compound	symmetry	case	method	remark	result	experiment
zinc-blende CdS	-	-	PET-OMat-S (machine-learned potential)	-	G_VRH 18.39 GPa; Young's modulus (Voigt–Reuss–Hill average) 49.50 GPa; elastic constant C11 67.71 GPa; elastic constant C12 46.44 GPa; elastic constant C44 26.53 GPa; Poisson's ratio (Voigt–Reuss–Hill average) 0.346	CdS (P63mc): Young's modulus 45 GPa; CdS (hexagonal, P63mc): shear modulus 15 GPa (polycrystal, 293 K), Poisson's ratio 0.38 (polycrystal, 293 K)
hexagonal AgTiAl2	No. 187	-	PET-OMat-S (machine-learned potential)	-	G_VRH 55.19 GPa; Young's modulus (Voigt–Reuss–Hill average) 141.5 GPa; elastic constant C11 166.1 GPa; elastic constant C12 69.74 GPa; elastic constant C13 80.70 GPa; elastic constant C33 179.0 GPa	-
rhombohedral CdZn6O7	No. 160	-	MACE-MPA-0 (machine-learned potential)	-	G_VRH 35.62 GPa; Young's modulus (Voigt–Reuss–Hill average) 97.17 GPa; elastic constant C11 178.5 GPa; elastic constant C12 89.63 GPa; elastic constant C13 81.88 GPa; elastic constant C33 209.2 GPa	-
trigonal ZrAlN2	No. 164	-	SevenNet-l3i5 (machine-learned potential)	-	G_VRH 65.70 GPa; Young's modulus (Voigt–Reuss–Hill average) 179.1 GPa; elastic constant C11 396.9 GPa; elastic constant C12 114.1 GPa; elastic constant C13 84.05 GPa; elastic constant C33 635.4 GPa	-
trigonal GeSi3C4	No. 156	keeping the PbSi3C4 lattice	PBEsol	-	G_VRH 150.3 GPa; Young's modulus (Voigt–Reuss–Hill average) 324.6 GPa; elastic constant C11 354.2 GPa; elastic constant C12 39.89 GPa; elastic constant C13 3.64 GPa	-
monoclinic In4PAs2Sb	No. 6	-	PBE	doubtful	G_VRH 24.33 GPa; Young's modulus (Voigt–Reuss–Hill average) 62.24 GPa; Poisson's ratio (Voigt–Reuss–Hill average) 0.279; hardness (Vickers, empirical estimate) 3.674 GPa; polycrystalline longitudinal sound velocity 3.907 km/s; shear sound speed (polycrystalline) 2.163 km/s	-
tetragonal NbCo2Al	No. 123	-	PBEsol	doubtful	G_VRH 60.50 GPa; Young's modulus (Voigt–Reuss–Hill average) 163.6 GPa; elastic constant C33 186.3 GPa; Poisson's ratio (Voigt–Reuss–Hill average) 0.352; polycrystalline longitudinal sound velocity 5.866 km/s; shear sound speed (polycrystalline) 2.800 km/s	-
orthorhombic RuIrO4	No. 65	-	MACE-MPA-0 (machine-learned potential)	-	G_VRH 83.52 GPa; Young's modulus (Voigt–Reuss–Hill average) 225.8 GPa; Poisson's ratio (Voigt–Reuss–Hill average) 0.352; polycrystalline longitudinal sound velocity 6.383 km/s; shear sound speed (polycrystalline) 3.051 km/s; elastic Debye temperature θ_D 459.0 K	-
tetragonal NbN	No. 109	-	PET-OMat-S (machine-learned potential)	-	G_VRH 203.5 GPa; Young's modulus (Voigt–Reuss–Hill average) 501.4 GPa; elastic constant C11 635.2 GPa; elastic constant C12 176.2 GPa; elastic constant C13 151.2 GPa; elastic constant C33 585.5 GPa	NbN (phase not stated): shear modulus 156 GPa (isotropic average); NbN (ε, hexagonal, P63/mmc): Young's modulus 480 GPa
cubic CsSnCl3	Pm-3m	-	LDA	-	G_VRH 12.03 GPa; Young's modulus (Voigt–Reuss–Hill average) 32.51 GPa; elastic constant C11 84.81 GPa; elastic constant C12 12.12 GPa; elastic constant C44 4.45 GPa	-
monoclinic Mg5S4Se	No. 8	-	PET-OMat-S (machine-learned potential)	-	G_VRH 18.25 GPa; Young's modulus (Voigt–Reuss–Hill average) 49.05 GPa; Poisson's ratio (Voigt–Reuss–Hill average) 0.344; polycrystalline longitudinal sound velocity 5.780 km/s; shear sound speed (polycrystalline) 2.822 km/s; elastic Debye temperature θ_D 328.0 K	-
trigonal ZrTiWN3	No. 156	-	PET-OMat-S (machine-learned potential)	-	G_VRH 104.8 GPa; Young's modulus (Voigt–Reuss–Hill average) 280.4 GPa; elastic constant C11 412.6 GPa; elastic constant C12 189.6 GPa; elastic constant C13 256.2 GPa; elastic constant C33 361.1 GPa	-
rhombohedral Sc4YN5	No. 166	-	PET-OMAD-S (machine-learned potential)	-	G_VRH 155.7 GPa; Young's modulus (Voigt–Reuss–Hill average) 368.8 GPa; elastic constant C11 401.5 GPa; elastic constant C12 93.97 GPa; elastic constant C13 88.20 GPa; elastic constant C33 408.1 GPa	-
B1 ScN	-	-	PBE	-	G_VRH 155.5 GPa; Young's modulus (Voigt–Reuss–Hill average) 370.0 GPa; elastic constant C11 386.6 GPa; elastic constant C12 104.8 GPa; elastic constant C44 166.1 GPa; Poisson's ratio (Voigt–Reuss–Hill average) 0.190	-
orthorhombic OsSe2	No. 58	-	r2SCAN	-	G_VRH 101.9 GPa; Young's modulus (Voigt–Reuss–Hill average) 251.3 GPa; Poisson's ratio (Voigt–Reuss–Hill average) 0.232; polycrystalline longitudinal sound velocity 5.311 km/s; shear sound speed (polycrystalline) 3.136 km/s	-
tetragonal LaMnCoGe2	No. 119	-	PET-OMat-S (machine-learned potential)	not the ground state	G_VRH 49.85 GPa; Young's modulus (Voigt–Reuss–Hill average) 126.9 GPa; elastic constant C11 158.0 GPa; elastic constant C12 52.35 GPa; elastic constant C13 72.42 GPa; elastic constant C33 129.3 GPa	-
fcc Co	-	-	PET-OMat-S (machine-learned potential)	-	G_VRH 97.32 GPa; Young's modulus (Voigt–Reuss–Hill average) 244.9 GPa; elastic constant C11 240.7 GPa; elastic constant C12 132.7 GPa; elastic constant C44 144.3 GPa; Poisson's ratio (Voigt–Reuss–Hill average) 0.258	Young's modulus 199.7 GPa (β (fcc), 298 K), C11 225 GPa (298 K), C12 160 GPa (298 K), C44 92 GPa (298 K), Poisson's ratio 0.337 (β (fcc), 298 K); Co (P63/mmc): shear modulus 77.5 GPa (0 K)
trigonal Pb2CdTe3	No. 164	-	r2SCAN	-	G_VRH 18.07 GPa; Young's modulus (Voigt–Reuss–Hill average) 47.90 GPa; elastic constant C11 68.41 GPa; elastic constant C12 34.47 GPa; elastic constant C13 34.80 GPa	-
monoclinic NbTi3Ge4Si4	No. 5	-	PET-OMat-S (machine-learned potential)	-	G_VRH 95.21 GPa; Young's modulus (Voigt–Reuss–Hill average) 230.5 GPa; Poisson's ratio (Voigt–Reuss–Hill average) 0.211; polycrystalline longitudinal sound velocity 6.697 km/s; shear sound speed (polycrystalline) 4.055 km/s; elastic Debye temperature θ_D 537.7 K	-
TaNb3O8	P2/m	-	SevenNet-0 (machine-learned potential)	-	G_VRH 67.10 GPa; Young's modulus (Voigt–Reuss–Hill average) 180.9 GPa; Poisson's ratio (Voigt–Reuss–Hill average) 0.348; polycrystalline longitudinal sound velocity 6.572 km/s; shear sound speed (polycrystalline) 3.174 km/s; elastic Debye temperature θ_D 461.3 K	-
trigonal MgCdHgSe3	No. 156	-	r2SCAN	-	G_VRH 15.10 GPa; Young's modulus (Voigt–Reuss–Hill average) 41.17 GPa; elastic constant C11 76.00 GPa; elastic constant C12 40.72 GPa; elastic constant C13 35.20 GPa	-
trigonal Cu2InAlO4	No. 164	-	PBE	-	G_VRH 46.38 GPa; Young's modulus (Voigt–Reuss–Hill average) 125.1 GPa; elastic constant C11 183.9 GPa; elastic constant C12 80.93 GPa; elastic constant C13 96.67 GPa	-
BaSrZrGeO6	F-43m	-	MACE-MPA-0 (machine-learned potential)	-	G_VRH 92.79 GPa; Young's modulus (Voigt–Reuss–Hill average) 231.7 GPa; elastic constant C11 271.1 GPa; elastic constant C12 94.47 GPa; elastic constant C44 95.91 GPa; Poisson's ratio (Voigt–Reuss–Hill average) 0.248	-
TaCrN2	P-6m2	-	MACE-MPA-0 (machine-learned potential)	-	G_VRH 107.3 GPa; Young's modulus (Voigt–Reuss–Hill average) 273.2 GPa; elastic constant C11 396.7 GPa; elastic constant C12 112.8 GPa; elastic constant C13 61.18 GPa; elastic constant C33 549.7 GPa	-
CoPtNi2	Pmmm	-	EAM (force field)	-	G_VRH 61.42 GPa; Young's modulus (Voigt–Reuss–Hill average) 166.9 GPa; Poisson's ratio (Voigt–Reuss–Hill average) 0.358; polycrystalline longitudinal sound velocity 4.579 km/s; shear sound speed (polycrystalline) 2.152 km/s; elastic Debye temperature θ_D 318.3 K	-
Y2O3	P21/m	-	MACE-MPA-0 (machine-learned potential)	-	G_VRH 35.65 GPa; Young's modulus (Voigt–Reuss–Hill average) 98.52 GPa; total energy with respect to the Ia-3 structure 90.09 meV atom⁻¹; Poisson's ratio (Voigt–Reuss–Hill average) 0.382; polycrystalline longitudinal sound velocity 5.914 km/s; shear sound speed (polycrystalline) 2.588 km/s	Y2O3 (Ia-3): shear modulus 67 GPa, Poisson's ratio 0.3, transverse speed of sound 3.712 km/s (polycrystal, 99.7% dense, ultrasonic); Y2O3 (cubic, Ia-3): Young's modulus 179 GPa (ceramic), longitudinal speed of sound 6.66 km/s (polycrystal, 298 K, resonance)
cubic Al2PAs	No. 198	-	GFN1-xTB (tight binding)	-	G_VRH 36.10 GPa; Young's modulus (Voigt–Reuss–Hill average) 91.78 GPa; elastic constant C11 117.5 GPa; elastic constant C12 41.52 GPa; elastic constant C44 34.90 GPa; Poisson's ratio (Voigt–Reuss–Hill average) 0.271	-
monoclinic Cu5Pt3Ni2	No. 10	-	MACE-MPA-0 (machine-learned potential)	-	G_VRH 59.41 GPa; Young's modulus (Voigt–Reuss–Hill average) 159.3 GPa; Poisson's ratio (Voigt–Reuss–Hill average) 0.340; polycrystalline longitudinal sound velocity 4.342 km/s; shear sound speed (polycrystalline) 2.135 km/s; elastic Debye temperature θ_D 303.6 K	-
monoclinic RbKHo2S4	No. 12	-	PET-OMat-S (machine-learned potential)	-	G_VRH 27.50 GPa; Young's modulus (Voigt–Reuss–Hill average) 68.15 GPa	-
hexagonal InN	-	-	PBE	doubtful	G_VRH 52.54 GPa; Young's modulus (Voigt–Reuss–Hill average) 137.9 GPa; elastic constant C11 199.2 GPa; elastic constant C12 94.73 GPa; elastic constant C13 76.33 GPa; elastic constant C33 208.0 GPa	C12 104 GPa (298 K); InN (P63mc): C11 225 GPa (film, grazing-incidence inelastic x-ray scattering), C13 108 GPa (film, grazing-incidence inelastic x-ray scattering), C33 265 GPa (film, grazing-incidence inelastic x-ray scattering)
cubic LiMg2Pt	No. 225	-	PET-OMAD-S (machine-learned potential)	-	G_VRH 34.57 GPa; Young's modulus (Voigt–Reuss–Hill average) 89.36 GPa; elastic constant C11 95.46 GPa; elastic constant C12 59.87 GPa; elastic constant C44 53.82 GPa; Poisson's ratio (Voigt–Reuss–Hill average) 0.292	-
cubic AlCo	No. 221	keeping the TiCo lattice	PBEsol	doubtful	G_VRH 82.01 GPa; Young's modulus (Voigt–Reuss–Hill average) 197.7 GPa; elastic constant C11 190.1 GPa; Poisson's ratio (Voigt–Reuss–Hill average) 0.205; polycrystalline longitudinal sound velocity 6.267 km/s; shear sound speed (polycrystalline) 3.816 km/s	unstrained AlCo (B2, Pm-3m): Young's modulus 294 GPa